{"compound": "BaSrTi₂O₆", "space_group": "Fm-3m", "method": "DFT (PBEsol)", "volume [Å³/atom]": 12.2}
{"compound": "Ge₂Si", "space_group": "I-4m2", "system": "-2% biaxial strain in the (110) plane", "method": "GFN1-xTB (tight binding)", "volume [Å³/atom]": 23.0}
{"compound": "PdAuSn8", "space_group": "C222", "system": "-1% biaxial strain in the (001) plane", "method": "DFT (PBEsol)", "volume [Å³/atom]": 23.9}
{"compound": "H₂PbFe₂As₂O₁₀", "space_group": "C2/m", "system": "-1% biaxial strain in the (100) plane", "method": "DFT (PBE)", "volume [Å³/atom]": 11.9, "lab value": "unstrained H2PbFe2As2O10 (C2/m): volume = 11.50 Å³/atom (diffraction)"}